orthoferrite TbFeO3 / r²SCAN+U+rVV10 / V/N 11.2 Å³/atom; vs measured: volume = 11.39 Å³/atom (diffraction)